Relaxed structures from a DFT study of Ta on Sb's site in Sb2Se3 (Pnma)

They can include metastable forms and reference structures, such as a clean host or a free molecule. Learned potentials proposed many of the starting structures, and made any amorphous part.

A periodic cell (23 Sb, 36 Se and 1 Ta atoms, charge -2), relaxed in HSE06:
60
Lattice="0 0 -11.609 0 -11.9659 0 -12.0115 0 0" pbc="T T T"
Sb -4.326 -5.163 -11.163
Se -10.453 -8.815 -11.131
Se -10.446 -5.029 -11.062
Sb -4.171 -9.071 -10.955
Se -10.63 -1.085 -10.934
Sb -3.174 -0.908 -10.67
Se -6.771 -9.255 -10.47
Se -6.697 -0.746 -10.473
Se -6.666 -4.768 -10.212
Sb -0.621 -11.572 -10.007
Sb -11.722 -6.999 -9.89
Sb -11.703 -3.111 -9.75
Se -3.745 -7.064 -9.361
Se -3.563 -10.806 -9.061
Se -3.243 -2.939 -9.019
Se -9.528 -10.884 -8.078
Se -9.611 -6.98 -8.101
Se -9.562 -3.046 -8.12
Sb -6.858 -10.365 -7.586
Sb -5.524 -2.977 -7.62
Se -0.677 -8.984 -7.266
Sb -6.309 -7.432 -7.326
Se -0.615 -1.04 -7.321
Se -0.69 -4.995 -7.244
Se -4.525 -4.965 -6.434
Sb -10.252 -0.99 -6.363
Sb -10.289 -8.968 -6.313
Sb -10.301 -5.029 -6.348
Se -4.512 -8.872 -6.197
Se -4.528 -0.99 -6.213
Sb -1.744 -7.134 -5.45
Sb -1.835 -3.102 -5.429
Sb -1.7 -10.967 -5.326
Se -7.612 -10.881 -5.064
Se -7.645 -7.137 -5.073
Se -7.587 -2.999 -5.108
Se -11.311 -11.02 -4.387
Se -11.402 -6.931 -4.347
Se -11.444 -2.99 -4.323
Sb -6.15 -1.044 -4.14
Sb -6.179 -8.975 -3.839
Se -2.553 -4.995 -3.598
Sb -6.312 -4.823 -3.587
Se -2.417 -1.018 -3.576
Se -2.312 -9.007 -3.548
Se -8.558 -5.082 -2.278
Sb -0.363 -4.984 -2.185
Sb -0.215 -1.122 -2.197
Se -8.455 -0.603 -2.07
Se -8.262 -9.112 -2.036
Sb -0.034 -8.84 -1.901
Se -5.039 -11.061 -1.846
Se -5.377 -2.989 -1.742
Se -5.31 -6.899 -1.425
Se -1.423 -10.858 -0.87
Ta -7.088 -11.068 -0.707
Se -1.49 -6.968 -0.724
Se -1.454 -2.986 -0.722
Sb -7.777 -6.912 -0.479
Sb -7.574 -2.715 -0.4

A periodic cell (23 Sb, 36 Se and 1 Ta atoms, charge +2), relaxed in DD-RSH-CAM:
60
Lattice="0 0 -11.609 0 -11.9659 0 -12.0115 0 0" pbc="T T T"
Sb -4.32 -4.963 -11.276
Sb -4.19 -8.912 -11.113
Sb -4.198 -1.017 -11.084
Se -10.453 -9.019 -10.97
Se -10.492 -5.031 -11.003
Se -10.48 -1.05 -10.965
Se -6.736 -9.177 -10.379
Se -6.742 -0.772 -10.365
Se -6.681 -4.995 -10.164
Sb -11.645 -11.002 -9.647
Sb -11.616 -7.017 -9.617
Sb -11.642 -3.034 -9.615
Se -3.598 -7.018 -9.355
Se -3.519 -10.961 -9.315
Se -3.618 -2.947 -9.336
Se -9.535 -10.987 -8.015
Se -9.501 -6.997 -8.021
Se -9.516 -3.007 -8.032
Sb -5.694 -10.94 -7.74
Sb -5.742 -6.954 -7.721
Sb -5.767 -2.987 -7.714
Se -0.649 -8.963 -7.281
Se -0.649 -4.991 -7.276
Se -0.655 -1.004 -7.281
Se -4.52 -4.962 -6.512
Se -4.542 -8.944 -6.393
Se -4.578 -0.978 -6.388
Sb -10.303 -9 -6.243
Sb -10.299 -5.001 -6.25
Sb -10.306 -1.02 -6.245
Sb -1.724 -6.974 -5.353
Sb -1.715 -10.945 -5.348
Sb -1.727 -2.965 -5.349
Se -7.568 -10.984 -5.218
Se -7.548 -6.987 -5.127
Se -7.569 -3.01 -5.148
Se -11.368 -10.977 -4.313
Se -11.391 -6.959 -4.294
Se -11.389 -3.018 -4.302
Sb -6.36 -9.001 -3.922
Sb -6.372 -1.007 -3.933
Sb -6.375 -4.992 -3.728
Se -2.492 -8.964 -3.563
Se -2.564 -4.975 -3.578
Se -2.491 -0.977 -3.571
Se -8.526 -4.978 -2.207
Se -8.355 -9.215 -2.048
Sb -0.359 -8.936 -1.982
Sb -0.457 -4.955 -1.99
Sb -0.363 -0.974 -1.969
Se -8.364 -0.768 -2.022
Se -5.093 -10.978 -1.759
Se -5.36 -6.959 -1.488
Se -5.373 -3.002 -1.487
Ta -7.147 -10.966 -0.642
Se -1.492 -10.93 -0.613
Se -1.56 -6.977 -0.601
Se -1.569 -2.921 -0.599
Sb -7.731 -6.971 -0.416
Sb -7.739 -3 -0.416

A periodic cell (23 Sb, 36 Se and 1 Ta atoms, charge +1, net moment 1 μB), relaxed in DD-RSH-CAM:
60
Lattice="0 0 -11.609 0 -11.9659 0 -12.0115 0 0" pbc="T T T"
Se -10.027 -9.744 -11.266
Sb -4.305 -0.685 -11.272
Sb -4.285 -8.717 -11.229
Sb -4.346 -4.685 -11.194
Se -10.546 -5.149 -10.872
Se -10.507 -1.316 -10.936
Se -6.81 -0.529 -10.376
Se -6.739 -8.867 -10.314
Se -6.722 -4.756 -10.148
Sb -11.478 -11.207 -9.654
Sb -11.766 -3.191 -9.6
Se -3.533 -10.753 -9.424
Se -3.58 -6.777 -9.43
Se -3.673 -2.676 -9.405
Sb -11.611 -7.038 -9.341
Se -9.407 -7.249 -7.975
Se -9.587 -3.175 -8.01
Se -9.472 -11.195 -7.935
Sb -5.634 -10.733 -7.778
Sb -5.68 -6.753 -7.768
Sb -5.752 -2.754 -7.737
Se -0.564 -5.354 -7.462
Se -0.653 -9.167 -7.197
Se -0.689 -1.162 -7.231
Se -4.462 -8.738 -6.474
Se -4.534 -4.726 -6.497
Se -4.545 -0.763 -6.399
Sb -10.245 -5.212 -6.228
Sb -10.319 -1.261 -6.211
Sb -10.289 -9.248 -6.14
Sb -1.707 -11.163 -5.385
Sb -1.728 -7.241 -5.287
Se -7.514 -10.732 -5.17
Se -7.513 -6.781 -5.163
Sb -1.793 -3.113 -5.213
Se -7.586 -2.764 -5.121
Se -11.38 -3.28 -4.355
Se -11.387 -11.169 -4.252
Se -11.37 -7.139 -4.259
Sb -6.329 -8.778 -3.773
Sb -6.435 -4.78 -3.766
Sb -6.463 -0.751 -3.753
Se -2.488 -9.141 -3.533
Se -2.542 -5.148 -3.494
Se -2.48 -1.188 -3.514
Se -8.446 -8.845 -2.2
Se -8.575 -4.754 -2.217
Se -8.545 -0.579 -2.054
Sb -0.3 -9.13 -2.036
Sb -0.417 -5.157 -1.927
Sb -0.31 -1.163 -1.886
Se -5.396 -10.716 -1.558
Se -5.399 -6.728 -1.506
Se -5.411 -2.759 -1.524
Se -1.464 -11.124 -0.636
Se -1.472 -7.188 -0.576
Se -1.564 -3.107 -0.569
Sb -7.767 -6.737 -0.452
Ta -7.695 -10.652 -0.437
Sb -7.751 -2.725 -0.415

A periodic cell (23 Sb, 36 Se and 1 Ta atoms), relaxed in DD-RSH-CAM:
60
Lattice="0 0 -11.609 0 -11.9659 0 -12.0115 0 0" pbc="T T T"
Sb -4.355 -4.663 -11.28
Sb -4.191 -8.674 -11.225
Sb -4.341 -0.654 -11.213
Se -10.458 -1.5 -11.027
Se -10.524 -5.482 -10.907
Se -6.684 -8.913 -10.36
Se -6.872 -0.572 -10.352
Se -6.709 -4.785 -10.167
Sb -11.653 -3.384 -9.765
Sb -11.458 -10.646 -9.687
Se -3.536 -10.749 -9.406
Sb -11.791 -7.481 -9.397
Se -3.55 -6.787 -9.441
Se -3.646 -2.659 -9.44
Se -9.596 -7.24 -7.963
Se -9.571 -3.209 -7.997
Se -9.492 -11.025 -7.924
Sb -5.681 -6.756 -7.827
Sb -5.723 -2.763 -7.757
Sb -5.656 -10.731 -7.731
Se -0.718 -1.15 -7.213
Se -0.668 -9.134 -7.066
Se -0.718 -5.16 -7.148
Se -4.497 -4.744 -6.551
Se -4.425 -8.734 -6.519
Se -4.491 -0.771 -6.437
Sb -10.355 -1.211 -6.266
Sb -10.341 -5.151 -6.21
Sb -10.275 -9.163 -6.087
Sb -1.743 -7.12 -5.272
Sb -1.716 -3.135 -5.274
Sb -1.731 -11.255 -5.243
Se -7.435 -10.762 -5.179
Se -7.477 -6.796 -5.189
Se -7.524 -2.772 -5.134
Se -11.373 -11.173 -4.2
Se -11.35 -3.163 -4.244
Se -11.429 -7.109 -4.146
Sb -6.233 -8.752 -3.892
Sb -6.388 -4.777 -3.755
Sb -6.325 -0.808 -3.79
Se -2.559 -9.147 -3.519
Se -2.535 -5.101 -3.459
Se -2.455 -1.179 -3.431
Se -8.299 -8.882 -2.256
Se -8.567 -4.793 -2.248
Sb -0.403 -9.144 -2.09
Se -8.42 -0.616 -2.11
Sb -0.383 -5.162 -1.922
Sb -0.246 -1.152 -1.782
Se -5.345 -10.699 -1.643
Se -5.371 -2.787 -1.552
Se -5.347 -6.725 -1.512
Se -1.484 -7.188 -0.556
Se -1.44 -11.079 -0.504
Ta -7.524 -10.705 -0.456
Sb -7.746 -6.759 -0.475
Se -1.539 -3.138 -0.536
Sb -7.825 -2.737 -0.477
Se -9.882 -9.939 -0.036

A periodic cell (23 Sb, 36 Se and 1 Ta atoms, charge -1, net moment 1 μB), relaxed in DD-RSH-CAM:
60
Lattice="0 0 -11.609 0 -11.9659 0 -12.0115 0 0" pbc="T T T"
Sb -4.211 -8.805 -11.263
Sb -4.207 -0.77 -11.34
Sb -4.31 -4.775 -11.246
Se -10.421 -1.477 -10.999
Se -10.489 -5.448 -10.875
Se -6.677 -8.98 -10.37
Se -6.729 -0.632 -10.44
Se -6.681 -4.863 -10.185
Sb -11.637 -3.349 -9.752
Sb -11.488 -10.527 -9.645
Se -3.491 -10.842 -9.46
Se -3.544 -6.872 -9.458
Sb -11.8 -7.411 -9.363
Se -3.618 -2.781 -9.441
Se -9.558 -3.15 -7.982
Se -9.498 -10.939 -7.92
Se -9.597 -7.179 -7.934
Sb -5.596 -10.82 -7.793
Sb -5.65 -6.835 -7.808
Sb -5.679 -2.844 -7.775
Se -0.699 -1.09 -7.174
Se -0.688 -5.091 -7.101
Se -0.646 -9.053 -6.996
Se -4.378 -8.82 -6.553
Se -4.468 -4.824 -6.53
Se -4.439 -0.851 -6.47
Sb -10.308 -5.074 -6.171
Sb -10.33 -1.139 -6.247
Sb -10.238 -9.091 -6.05
Sb -1.727 -11.186 -5.193
Se -7.388 -10.841 -5.195
Sb -1.733 -7.05 -5.245
Se -7.434 -6.895 -5.202
Sb -1.701 -3.056 -5.238
Se -7.494 -2.839 -5.144
Se -11.354 -11.117 -4.182
Se -11.321 -3.087 -4.233
Se -11.408 -7.036 -4.13
Sb -6.185 -8.854 -3.863
Sb -6.383 -4.858 -3.772
Sb -6.29 -0.871 -3.783
Se -2.521 -9.084 -3.48
Se -2.495 -5.029 -3.415
Se -2.415 -1.122 -3.388
Se -8.292 -8.942 -2.296
Se -8.546 -4.853 -2.258
Se -8.416 -0.691 -2.151
Sb -0.339 -9.091 -2.06
Sb -0.333 -5.115 -1.893
Sb -0.174 -1.101 -1.708
Se -5.258 -10.828 -1.618
Se -5.344 -2.87 -1.575
Se -5.341 -6.809 -1.537
Se -1.416 -11.012 -0.509
Ta -7.571 -10.748 -0.512
Se -1.453 -7.133 -0.549
Sb -7.735 -6.817 -0.505
Se -1.51 -3.086 -0.515
Sb -7.758 -2.75 -0.456
Se -9.909 -9.999 -0.021

A periodic cell (23 Sb, 36 Se and 1 Ta atoms, charge -2), relaxed in DD-RSH-CAM:
60
Lattice="0 0 -11.609 0 -11.9659 0 -12.0115 0 0" pbc="T T T"
Se -10.438 -8.851 -11.136
Se -10.444 -5.044 -11.063
Sb -4.323 -5.042 -11.125
Sb -4.167 -8.987 -10.991
Se -10.629 -1.087 -10.942
Sb -3.21 -0.909 -10.724
Se -6.767 -9.227 -10.497
Se -6.725 -0.741 -10.465
Se -6.703 -4.803 -10.214
Sb -0.638 -11.558 -9.995
Sb -11.707 -7.037 -9.888
Sb -11.735 -3.122 -9.787
Se -3.725 -7.019 -9.351
Se -3.543 -10.784 -9.12
Se -3.333 -2.995 -9.091
Se -9.508 -10.905 -8.075
Se -9.585 -6.991 -8.098
Se -9.577 -3.042 -8.124
Sb -6.811 -10.347 -7.561
Sb -5.605 -2.972 -7.57
Se -0.661 -8.994 -7.255
Sb -6.239 -7.37 -7.309
Se -0.702 -5.007 -7.258
Se -0.63 -1.033 -7.297
Sb -10.312 -5.029 -6.352
Se -4.535 -4.965 -6.408
Sb -10.243 -1.016 -6.362
Sb -10.259 -8.986 -6.324
Se -4.484 -8.878 -6.202
Se -4.522 -1.002 -6.228
Sb -1.746 -7.114 -5.448
Sb -1.834 -3.082 -5.415
Sb -1.685 -10.964 -5.341
Se -7.595 -10.874 -5.055
Se -7.574 -2.99 -5.139
Se -7.627 -7.095 -5.04
Se -11.307 -11.02 -4.364
Se -11.398 -6.933 -4.326
Se -11.433 -3.009 -4.323
Sb -6.154 -1.044 -4.099
Sb -6.165 -8.955 -3.765
Se -2.559 -5.004 -3.592
Sb -6.302 -4.876 -3.612
Se -2.413 -1.027 -3.578
Se -2.324 -8.995 -3.541
Se -8.547 -5.022 -2.263
Sb -0.352 -5.001 -2.197
Sb -0.201 -1.107 -2.176
Se -8.293 -9.143 -2.051
Se -8.437 -0.638 -2.097
Sb -0.051 -8.844 -1.95
Se -5.041 -11.057 -1.826
Se -5.363 -3.004 -1.695
Se -5.324 -6.882 -1.476
Se -1.433 -10.881 -0.877
Ta -7.097 -11.085 -0.692
Se -1.485 -6.98 -0.708
Se -1.462 -2.993 -0.709
Sb -7.772 -6.941 -0.481
Sb -7.6 -2.763 -0.418

A periodic cell (24 Sb and 36 Se atoms), relaxed in HSE06:
60
Lattice="0 0 -11.609 0 -11.9659 0 -12.0115 0 0" pbc="T T T"
Sb -4.277 -8.952 -11.164
Sb -4.278 -4.965 -11.158
Sb -4.269 -0.975 -11.155
Se -10.494 -9.02 -10.919
Se -10.489 -5.028 -10.922
Se -10.497 -1.034 -10.93
Se -6.627 -8.969 -10.106
Se -6.629 -4.975 -10.1
Se -6.622 -0.987 -10.106
Sb -11.677 -11.005 -9.601
Sb -11.656 -7.019 -9.588
Sb -11.653 -3.03 -9.596
Se -3.475 -10.945 -9.37
Se -3.484 -6.963 -9.372
Se -3.476 -2.978 -9.364
Se -9.564 -11.003 -8.001
Se -9.545 -6.997 -7.994
Se -9.542 -3.014 -8.003
Sb -5.582 -10.932 -7.774
Sb -5.606 -6.943 -7.772
Sb -5.598 -2.948 -7.781
Se -0.651 -8.977 -7.242
Se -0.648 -4.989 -7.247
Se -0.657 -1.005 -7.233
Se -4.467 -8.929 -6.414
Se -4.479 -4.944 -6.42
Se -4.459 -0.961 -6.419
Sb -10.306 -9.026 -6.207
Sb -10.301 -5.03 -6.212
Sb -10.3 -1.037 -6.221
Sb -1.744 -10.954 -5.339
Sb -1.75 -6.966 -5.344
Sb -1.74 -2.975 -5.347
Se -7.552 -10.993 -5.152
Se -7.555 -6.999 -5.142
Se -7.557 -3.011 -5.15
Se -11.398 -10.972 -4.305
Se -11.404 -6.989 -4.299
Se -11.407 -2.998 -4.284
Sb -6.435 -8.997 -3.78
Sb -6.437 -5.007 -3.785
Sb -6.439 -1.017 -3.783
Se -2.515 -4.984 -3.551
Se -2.508 -0.984 -3.552
Se -2.509 -8.96 -3.548
Se -8.541 -8.977 -2.188
Se -8.54 -4.984 -2.185
Se -8.539 -0.999 -2.185
Sb -0.389 -8.95 -1.971
Sb -0.393 -4.96 -1.994
Sb -0.388 -0.973 -1.98
Se -5.392 -10.959 -1.461
Se -5.398 -6.972 -1.466
Se -5.392 -2.985 -1.462
Se -1.533 -10.939 -0.614
Se -1.529 -6.954 -0.617
Se -1.533 -2.959 -0.627
Sb -7.735 -10.978 -0.395
Sb -7.74 -6.996 -0.399
Sb -7.739 -3.002 -0.401
